DFT results

crystal  symmetry  case  theory  magnetic moment per atom [μ_B/atom]  measured
tetrataenite (NiFe)  -  -  PW91  1.58  NiFe (alloy, Fm-3m): saturation moment per atom = 1.64 μB (magnetic induction)
Mn2BaAs2  I4/mmm  P = 20 GPa  DFT-PBE  0.67  -
SbFeO3  R3c  +1% biaxial strain parallel to (0001), zero out-of-plane strain  revTPSS  0.00  -
VTl5F9  Pmc2_1  -  DFT-r2SCAN  0.07  -